The (0001) surface of Th2CBr (R-3m) was studied in r2SCAN+rVV10, where its surface energy equals 0.62 J/m².
La6O12U (R-3, no. 148) was studied in r²SCAN, where its density equals 6.62 g/cm³, its energy above competing phases equals -54 meV/atom and its cohesive energy equals 7.06 eV/atom.
Within r²SCAN, Chevrel-phase Mo3Te4 is found to have an energy of formation of -0.30 eV per atom.
Sc(SH)S (I41md) was studied in the study of doping limits (r2SCAN, against HSE06's band edges), where its n-type doping limit below the conduction-band bottom equals 1.20 eV.
AlLaSi (I41md, no. 109) was studied in r²SCAN, where its volume equals 23.0 Å³ per atom.
Be3PPd4 (I4/mmm, no. 139) was studied in r²SCAN, where its volume equals 13.0 Å³ per atom.
Within r²SCAN, the (201) surface of Cd4GeS6 (Cc) is found to have a surface energy of 0.44 J/m².
Cd2In2Se5 (R3m, no. 160) was studied in r2SCAN+U+rVV10, where its volume equals 27.6 Å³ per atom.
K16Mo7O29 (Pm, no. 6) was studied in r²SCAN, where its shear modulus equals 7 GPa and its Young's modulus equals 19 GPa.
Within HSE06, AgBe2InSe4 (I-4) is found to have a computed least direct gap of 2.07 eV, a density of 5.31 g/cm³ and an energy above competing phases of 43 meV/atom.
Within r²SCAN, Pt3Sn (P63/mmc, no. 194) is found to have a volume of 16.3 Å³ per atom. Experimentally, Pt3Sn (Pm-3m) has a volume of 16.00 Å³/atom (diffraction).
The (132) surface of SnGe4 (I41/a) was studied in r2SCAN+rVV10, where its surface energy equals 1.19 J/m².
Within HSEsol, Cd6Mg6P24PbSn11 (C2, no. 5) is found to have an energy of formation of -0.24 eV per atom.
Within r²SCAN, Hg2MnPd5 (C2/m, no. 12) is found to have a shear modulus of 41 GPa and a Young's modulus of 112 GPa.
ThB2O5 (P21/c) was studied in PBE0, where its computed least direct gap equals 7.47 eV, its computed band gap with spin-orbit coupling equals 7.42 eV, its density equals 6.89 g/cm³ and its energy above competing phases equals 23 meV/atom. Experiment gives ThB2O5 (monoclinic, C2/m) a density of 5.53 g/cm³.
Within r²SCAN, Ge2IrNi (P21/m, no. 11) is found to have a net moment of 0.00 μB per atom.
The (1 0 1) surface plane of OsPdRe3Ti5 (Pm, no. 6) was studied in r²SCAN, where its surface energy equals 2.92 J/m².
Nb4C3 (R-3m) (no spin) was studied in r²SCAN, where its volume equals 12.5 Å³ per atom.
Ga2OTi2 (P63/mmc, no. 194) was studied in r²SCAN, where its energy of formation equals -1.26 eV per atom.
Within r²SCAN, CaNa2O4Si (P213, no. 198) is found to have a volume of 12.9 Å³ per atom. Experimentally, it has a volume of 13.08 Å³/atom (diffraction).
Al12CaCo10Li7 (Amm2, no. 38) was studied in r²SCAN, where its computed band gap equals 0.00 eV.
pyrochlore O7Pt2Y2 was studied in r²SCAN, where its density equals 8.55 g/cm³, its energy above competing phases equals -120 meV/atom and its cohesive energy equals 5.84 eV/atom.
CuGaMgS4Sr (P31, no. 144) was studied in HSE06, where its computed least direct gap equals 3.16 eV.
Within r²SCAN, CaCoPt5Sb (P4/mmm, no. 123) is found to have a largest atomic moment of 1.98 μB, a magnetisation of 0.00 T, a size of the spin polarisation at Fermi level of 0.00 % and a lead of parallel spins over the best other order of -13 meV per magnetic atom.
GaPSZn (R3m, no. 160) was studied in r2SCAN+rVV10, where its computed band gap equals 2.24 eV.
Within r²SCAN, AgHgO7Ru2 (Imma, no. 74) is found to have a shear modulus of 85 GPa and a Young's modulus of 220 GPa.
Mo2Ni6O17Sb2 (P-1, no. 2) was studied in r2SCAN+U+rVV10, where its density equals 5.57 g/cm³ and its energy above competing phases equals 88 meV/atom.
Within r2SCAN+rVV10, the (111) surface of LaOs2B2 (Fddd) is found to have a surface energy of 1.98 J/m².
The (10-110) surface plane of C3Hf5N2 (R-3m, no. 166) was studied in r²SCAN (remark: on (1 0 −1 10), with the saddle 0.16 eV below the gas), where its barrier to splitting gaseous NH3 in r2SCAN equals 0.00 eV.
Within r²SCAN, BrHfLuO3 (P21/c, no. 14) is found to have a bulk modulus of 48 GPa.
CaCrNbO6Y (Pc, no. 7) was studied in r²SCAN, where its volume equals 11.6 Å³ per atom.
IrLu2O6 (P42/mnm, no. 136) was studied in r²SCAN, where its net moment equals 0.00 μB per atom.